First-principles data

- monoclinic Na<sub>2</sub>H<sub>2</sub>Te (space group C2/c): DFT (PBEsol) theoretical E<sub>g</sub>^dir 2.892 eV
- cubic ordered Sc<sub>0.75</sub>In<sub>0.25</sub>N (space group Pm-3m), +1% (001) biaxial strain: DFT (PBEsol) (remark: doubtful) total (electronic + ionic) dielectric constant 75.8
- tetragonal Hf<sub>4</sub>WMn<sub>5</sub> (space group P4/mmm): DFT (r2SCAN) (remark: doubtful: the cells may be in different spin or electronic states, so their differences needn't come from the stated change) bulk modulus K 148 GPa
- cubic Ne (neon) (space group Im-3m), +1% (001) biaxial strain: GLLB-SC (remark: doubtful) harmonic average of the effective mass of holes over crystal directions 7.288 m_0
- rhombohedral ordered In<sub>0.5</sub>Ga<sub>0.5</sub>Bi (space group R3m): DFT (r2SCAN) theoretical bandgap energy 0.00 eV
- orthorhombic InGa<sub>4</sub>N<sub>3</sub>Sb<sub>2</sub> (space group Imm2): DFT (LDA) (remark: doubtful: it includes the strain energy of another functional's geometry) E<sub>f</sub> -0.24 eV atom⁻¹
- hexagonal Ta<sub>2</sub>Nb<sub>2</sub>MoP<sub>5</sub> (space group P-6m2), uniaxial strain ∥ [11-20]: -1.5%: DFT (PBEsol) mean atomic volume 15.1 Å^3/atom
- cubic Sc<sub>3</sub>Sn (space group Pm-3m): SCAN mean atomic volume 22.8 Å^3/atom
- tetragonal NbRu<sub>5</sub>NiAl<sub>5</sub> (space group I-4m2): SevenNet-l3i5 (machine-learned potential) (remark: without LO-TO splitting) highest optical phonon frequency at Γ 325 1/cm
- orthorhombic FePd<sub>6</sub>Ni<sub>2</sub> (space group Fmmm): DFT (r2SCAN) net magnetization 0.78 μ_B/atom
- Zr3Rh3Al2Ga (space group Amm2): DFT (PBEsol) reflectivity R(λ = 589 nm) 57.55 %, refractive index at 589 nm 3.963, extinction coefficient κ (λ = 589 nm) 3.565, refractive index at 193 nm 1.185, extinction coefficient κ (λ = 193 nm) 2.147
- cubic Laves phase lanthanum dialuminide: DFT (LDA) VRH Poisson's ratio 0.242, polycrystalline longitudinal elastic wave velocity v<sub>l</sub> 5.234 km/s, transverse sound velocity v<sub>t</sub> of the polycrystalline aggregate 3.054 km/s, θ<sub>D</sub> from the mean sound velocity 363.7 K; vs expt.: Debye temperature = 352 K (calorimetric, low-temperature heat capacity)
- monoclinic ordered Li<sub>3</sub>Sr<sub>2</sub>Ta<sub>0.5</sub>Nb<sub>0.5</sub>N<sub>4</sub> (space group C2): PET-MAD-S 1.6 (machine-learned potential) (remark: without LO-TO splitting) highest optical phonon frequency at Γ 836 1/cm
- trigonal Hf<sub>5</sub>TaNbC<sub>3</sub> (space group P3m1): HSE12 theoretical bandgap energy 0.00 eV
- orthorhombic MgYAu<sub>2</sub> (space group Amm2): WC (remark: doubtful: it relaxed to a cell whose proportions differ from the given one's by over 8%) bulk modulus K 93 GPa
- cubic Pd<sub>6</sub>Cu<sub>2</sub>B (space group Fm-3m), keeping the Pd<sub>6</sub>Ag<sub>2</sub>B lattice: DFT (LDA) electronic density of states near the Fermi level (within about 0.2 eV) 0.534 states/eV per atom